Simulation summary

DFT-r2SCAN predicts that Cd3SiO5 (space group No. 129) has a donor level depth E_C − E_D (hydrogenic model) of 22.04 meV, an a_B* of a hydrogen-like donor of 21.4 angstrom and a total (electronic + ionic) dielectric constant ε_0 for screening of a point charge of 15.3.
Quantum ESPRESSO (B86bPBE-XDM) predicts that the system with formula CHBr(CH3)(CN) has a crystal lattice energy of 61.2 kJ/mol and a molar volume V_m of 67.6 cm³/mol.
r2SCAN+rVV10 gives BaIn2SiSe6 (space group No. 97) a magnetic moment of 0.00 μB/atom.
DFT-HSE06 gives β-SbO2 a calculated minimum direct band gap of 3.57 eV. As measured, SbO2 (Pna21) has a band gap of 3.26 eV (powder, UV-vis absorption at room temperature).
DFT-PBEsol gives Ga2In2AsSb3 on InAs at +0.25% strain, cation first a magnitude of ε_barrier of 1.66 %.
r2SCAN+D4 predicts that GeSe (space group No. 164) has a magnetic moment of 0.00 μB/atom.
DFT-PBEsol gives RaPdP (space group No. 14) a volume of 25.6 Å3/atom.
the study of a defect (r2SCAN, against HSE06's band edges) predicts that interstitial H in NaGe2N3 (space group Cc) has a defect formation enthalpy at mid-gap E_F under the growth conditions most favourable to the defect of 0.37 eV.
DFT-r2SCAN predicts that Zn(OH)2 (space group No. 19) has a volumetric mass density of 3.15 g/cm3, an energy above the lowest-energy combination of other phases of -1 meV atom⁻¹ and a cohesive energy of 3.65 eV per atom. As measured, it has a density of 3.053 g/cm³ (orthorhombic, 298 K).
DFT-r2SCAN predicts that KNiIn4 (space group No. 63) has a formation energy from the elements of -0.15 eV per atom.
VASP (PBEsol with hybrid band edges) gives a 4H-SiC crystal grown in hydrogen (10^−1 bar, 1400 °C, anion share 1) with Al incorporated at 10^17.2 cm⁻³ and then heat-treated at 1200 °C (remark: hydrogen from H2 or its compound with the anion, whichever gives it the lower chemical potential; in holes, at the solubility limit) a common logarithm of the doping limit per cubic centimetre of 16.64.
r2SCAN+rVV10 predicts that BaIn3I5 (space group No. 63) has a volumetric mass density of 4.97 g/cm3, an energy above the lowest-energy combination of other phases of 53 meV atom⁻¹ and a cohesive energy of 2.91 eV per atom.
the study of a defect (r2SCAN+rVV10, against HSE06's band edges, with one trapped carrier's self-interaction removed) gives a Be atom occupying a B lattice site in BPS4 (space group No. 23) a defect formation enthalpy at mid-gap E_F under the growth conditions most favourable to the defect of 0.31 eV.
r2SCAN+rVV10 gives the (103) surface of anti-ThCr2Si2-type La2BiO2 a surface formation energy of 0.87 J/m2.
VASP (PBEsol with hybrid band edges) predicts that CdTe (As doping 10^19.2/cm³, Cl doping 10^19/cm³, growth temp. 1000°C, anion share 0.3) has a common logarithm of the number of holes per cubic centimeter of 17.93, an acceptor level above the valence band maximum of 0.0729 eV, a log₁₀ of the solubility C_sol in cm⁻³ of 19.27 and a solute supersaturation Δμ of -0.0433 eV.
DFT-PBE predicts that KBaPt2 (space group No. 59) has a volumetric mass density of 7.44 g/cm3, a cohesive energy of 3.91 eV per atom and a density of states at the Fermi energy of 0.37 per eV per atom.
DFT-HSE06 gives KLaHfO4 (space group No. 113) a calculated band-gap energy of 5.58 eV.
r2SCAN+D4 predicts that ThOSe (space group No. 129) has a volumetric mass density of 9.50 g/cm3 and an energy above the lowest-energy combination of other phases of -103 meV atom⁻¹. As measured, it has a density of 9.49 g/cm³ (PbFCl type, X-ray density, X-ray diffraction).
DFT-r2SCAN predicts that the (110) surface of PdPtCu (space group No. 12) has a surface formation energy of 1.85 J/m2.
DFT-r2SCAN gives D022 NbAl3 (space group No. 139) a formation energy from the elements of -0.48 eV per atom.
r2SCAN+rVV10 predicts that YPd3H (space group No. 221) has a magnetic moment of 0.00 μB/atom.
DFT-r2SCAN predicts that Ba4O3Cl2 (space group P-3m1) has a hole self-trapping energy of 0.51 eV and an ε_STH − ε_VBM of 1.58 eV.
diffusion Monte Carlo on cohesion (with LDA's fixed nodes) predicts that tetragonal perovskite PbTiO3 has a diffusion Monte Carlo cohesive energy of 5.56 eV per atom.
r2SCAN+rVV10 gives Cs3ScICl5 (space group C2/c) a volumetric mass density of 3.55 g/cm3, an energy above the lowest-energy combination of other phases of 34 meV atom⁻¹ and a cohesive energy of 3.78 eV per atom.
DFT-r2SCAN predicts that RhSbTe (space group P213) has a volumetric mass density of 8.73 g/cm3, an energy above the lowest-energy combination of other phases of -68 meV atom⁻¹ and a cohesive energy of 3.97 eV per atom. Measurements on RhSbTe (pyrite type) find a density of 8.96 g/cm³ (298 K, X-ray density).
VASP (PBEsol with hybrid band edges) gives Na-doped (10^17 cm⁻³) SnSe alloyed with 35% SnS and grown at 480 °C with an anion share of 1 (remark: in holes, at the solubility limit) a common logarithm of the doping limit per cubic centimetre of 20.07.
DFT-r2SCAN predicts that Mg3AlP3 (space group R3m) has a calculated minimum direct band gap of 2.12 eV.
r2SCAN+rVV10 predicts that costibite CoSbS has a volume of 16.8 Å3/atom. Experiment gives it a volume of 17.15 Å³/atom (diffraction).
DFT-r2SCAN predicts that the (0001) surface of Hf3Nb2Ga3 (space group No. 193) has a surface formation energy of 2.28 J/m2.
DFT-PBE gives the (010) surface of Li2BaGe (space group No. 59) a surface formation energy of 0.53 J/m2.
r2SCAN+rVV10 gives MgScAlO4 (space group No. 10) a formation energy from the elements of -3.44 eV per atom.
Our DFT code (PBE) gives Ti Σ7(21-30) with Cu a GB energy of 0.415 J/m2, a grain boundary segregation energy of -0.489 eV per solute, a ΔE_seg of the most weakly bound solute of -0.489 eV and a grain boundary excess length of 0.373 angstrom.